Computed values

Compound, Space group, Case, Functional, Remark, Volume [Å³ per atom], lab value
Mo2NbGe6, C222, -, PET-OMat-S (machine-learned potential), -, 16, -
SiGe, Cm, -, PBEsol, -, 21, -
ordered CoGe₀.₂₅Si₀.₇₅, R3, -1% biaxial strain in the (0001) plane, PBEsol, -, 11, -
CSiO₄, Cmmm, -, PBE, doubtful: it relaxed to a cell whose proportions differ from the given one's by over 8%, 8, -
ordered Zr₀.₅Ti₀.₅O₂, Pmma, -1.5% biaxial strain in the (001) plane, PET-MAD-S 1.6 (machine-learned potential), -, 13, -
CdSiNSb, P3m1, -, r2SCAN, -, 21, -
tetragonal ZnF₂, -, +1.6% uniaxial strain along [100], PBEsol, -, 12, unstrained ZnF2 (P42/mnm): volume = 11.55 Å³/atom (diffraction)
SnGeSi6, P-42m, at 1.5 GPa, GFN1-xTB (tight binding), -, 23, -
fluorite-type SiO₂, -, at 8 GPa, BKS (force field), -, 7, SiO2 (P3221) at ambient pressure: volume = 12.56 Å³/atom (diffraction)
MgBaSe₂, R-3m, -, PBE+D4, -, 27, -
C-type Sc₂O₃, -, -, PBE, -, 12, volume = 11.80 Å³/atom (diffraction)
cubic MoO₃, -, -, PBE, -, 14, MoO3 (Pnma): volume = 12.69 Å³/atom (diffraction)
HfTiO4, Pmc21, -, PBEsol, -, 18, -
CuAu-ordered GaP₀.₅As₀.₅, -, -, revTPSS, -, 22, -
WMo3N4, P2/m, -, PET-OMat-S (machine-learned potential), -, 10, -
ordered In₀.₅Ga₀.₅N, P3m1, -, r2SCAN, -, 14, -
Ru₆ZrGe₃Si₃, P-6m2, -, PBEsol, -, 15, -
Sn₄Cu₂AuCo, P3m1, -3% uniaxial strain along [11-20], PBEsol, -, 19, -
ordered Hf₀.₅Zr₀.₂₅Ti₀.₂₅S₂, P-42m, -, LDA, -, 19, -
Al₃Cu₂Ag, Fmm2, -0.8% biaxial strain in the (001) plane, EAM (force field), -, 16, -
Zn₂CaP₂, P-3m1, -3% uniaxial strain along [0001], PET-MAD-S 1.6+D3(BJ) (machine-learned potential), -, 18, unstrained Zn2CaP2 (P-3m1): volume = 19.31 Å³/atom (diffraction)
C15 Zn₂Mg, Fd-3m, -, r2SCAN, -, 16, Zn2Mg (P63/mmc): volume = 16.23 Å³/atom (diffraction)
CuAg₂Co, R3m, -2% uniaxial strain along [0001], PBE, -, 15, -
ordered Sn₀.₂₅Si₀.₂₅Ge₀.₅, R3m, -2% biaxial strain in the (0001) plane, GFN1-xTB (tight binding), -, 25, -